formula & symmetry & functional & remark & result & measured \\
\hline
Cu2Ga2Se3Te & C2 & DFT (LDA) & - & volume 22 Å³ per atom & - \\
CrIrAu2 & P4/mmm, No. 123 & WC & - & net moment 0.8 μB per atom & - \\
MgRuGa & Pmmm, No. 47 & DFT (LDA) & - & volume 17 Å³ per atom & - \\
ScRuGa & Cmcm, No. 63 & DFT-r2SCAN & doubtful & resistivity at 300 K 56 μΩ cm & - \\
Mg2ZnHgS4 & P-42m, No. 111 & r2SCANh & - & calculated band gap 2.8 eV & - \\
wurtzite mercury sulfide & P63mc, No. 186 & DFT-r2SCAN & without LO-TO splitting & top optical phonon 282 cm⁻¹ & HgS (P3121): highest zone-centre phonon = 342 cm⁻¹ (Raman and infrared spectroscopy) \\
CaAg2Zn2 & I4/mmm, No. 139 & DFT-PBEsol & - & lowest optical phonon at the zone centre (negative if imaginary) 89.18 cm⁻¹ & - \\
Al2SeSTe & Cc, No. 9 & SevenNet-l3i5 (machine-learned potential) & without LO-TO splitting & top optical phonon 427 cm⁻¹ & - \\
AgHg2ScSe3S & Cm, No. 8 & GW (G0W0@r2SCAN) & - & calculated band gap 1.5 eV & - \\
Y4SeS5 & Cm & DFT-PBEsol & - & calculated band gap 1.3 eV & - \\
TaWRu4Rh2 & C2/m, No. 12 & DFT-PBEsol & - & energy of formation -0.2 eV per atom & - \\
RuCuAl2 & Cmmm, No. 65 & DFT (LDA) & - & density of states within about 0.2 eV of the Fermi level 0.358 states/eV per atom & - \\